Calculated properties

At the PET-MAD-S 1.6+D3(BJ) (machine-learned potential) level, monoclinic ordered Hf0.8Ti0.2Se2 [C2/m] shows a volume of 24.5 Å³ per atom.
At the PBEsol level, a neutral vacancy on the S sublattice (V_S) in rhombohedral ordered PbS0.5Te0.5 [R-3m] (28-site supercell, all Δμ = 0 relative to the elemental phases) shows a defect formation energy of 2.07 eV.
At the HSEsol level, ScAlN2 [C2/m] shows a theoretical widest gap near the Fermi level of 1.816 eV and a theoretical gap between filled and empty levels of 1.816 eV.
According to PBE, monoclinic CaLaCu4Ge4 [C2/m] (remark: without LO-TO splitting) has a top optical phonon of 225 cm⁻¹.
According to optB88-vdW, Cd3Hg5Zn2Te10 [P1] (remark: doubtful: it includes the strain energy of another functional's geometry) has an energy of formation of -0.21 eV per atom.
At the PBE level, a (100)-oriented θ-aluminum oxide surface [C2/m] (thickness t = 17.4 Å) shows a surface energy of 0.61 J/m². Measurements on Al2O3 (phase not stated) find a mean surface energy of 0.905 J/m² (face).
At the PBE level, trigonal WMo2 [P-3m1] shows a density of states within about 0.4 eV of the Fermi level of 0.581 states/eV per atom.
According to PBE, a (0001)-oriented hcp titanium surface (thickness t = 11.3 Å) has a work function of 4.52 eV. In experiments on the (0001) surface of Ti (P63/mmc), the work function is 4.45 eV ((0001) face).
According to PBE, tetragonal Pb4SnS4Se [I4mm] has a theoretical band gap of 0.39 eV.
According to PET-OMAD-S (machine-learned potential), trigonal Mg3Si2GeN6 [P31m] has a volume of 11.2 Å³ per atom.
According to PBE, spinel cadmium indate [Fd-3m] (remark: doubtful) has a mean electronic relative permittivity of 5.156 and a long-wavelength refractive index (mean over directions) of 2.271.
According to mBJ, monoclinic Ca4SnPbO8 [P2/m] has a mean electron mass of 0.76 electron masses.
According to PBE, cubic Ga8PN7 [Fm-3m] (remark: doubtful: the cell and its end members may not have kept one structure) has an energy of mixing from GaN and GaP in the Fm-3m structure of 179.1 meV/atom.
According to PW91, L12 MnPt3 [Pm-3m] has a density of states within about 0.4 eV of the Fermi level of 0.816 states/eV per atom, a spin polarisation near the Fermi level of 28.60 % and a largest spin moment on one atom of 3.835 μB. In the lab, MnPt3 (Pm-3m) shows an ordered moment of 3.6 μB (Cu3Au type, for Mn, 77 K, neutron diffraction and magnetization).
According to PBEsol, neutral H in an interstitial position (H_i) in cubic W (tungsten) [Im-3m] (32-atom supercell) has a density of states within about 0.4 eV of the Fermi level of 0.474 states/eV per atom.
At the LDA level, hexagonal TiO2 (titania) [P6222] shows a theoretical widest gap near the Fermi level of 3.460 eV and a theoretical gap between filled and empty levels of 3.460 eV. In the lab, TiO2 (phase not stated) shows a band gap of 3.2 eV (bulk).
According to LDA, Pb substituting for Al (Pb_Al) (next to 1 Ga and 3 Se) in a sheet of ordered Al0.5In0.25Ga0.25Te0.25Se0.75 (on 1 of 8 sublattice sites) (remark: doubtful) has a work function of 5.00 eV.
According to r²SCAN+rVV10, monoclinic ordered WSSe0.75Te0.25 [Pm] has a lattice constant a of 5.627 Å, a lattice constant b of 3.267 Å, a lattice constant c of 13.15 Å and a β of the conventional cell of 90.69 °.
At the r²SCAN level, a (100)-oriented MnP-type molybdenum monoarsenide surface (thickness t = 9.1 Å) shows a density of states within about 0.2 eV of the Fermi level of 0.742 states/eV per atom.
According to LDA, hexagonal SrTiTe3 [P63/mmc] has a density of states within about 0.4 eV of the Fermi level of 0.536 states/eV per atom.
At the PET-OMat-S (machine-learned potential) level, orthorhombic ordered Ge0.7Sn0.3 [Imm2] shows a bulk modulus of 48 GPa.
According to PBE+D4, a 2D sheet of B2PN has a theoretical band gap of 1.89 eV.
At the PET-MAD-S 1.6 (machine-learned potential) level, Cu substituting for Cd (Cu_Cd) in tetragonal Zn2CdSb2P4 [P-42m] (on 1 of 4 sublattice sites) shows a substitution energy of 0.76 eV.
According to PBE, tetragonal Cr2Tl [I4/mmm] has a theoretical band gap of 0.00 eV.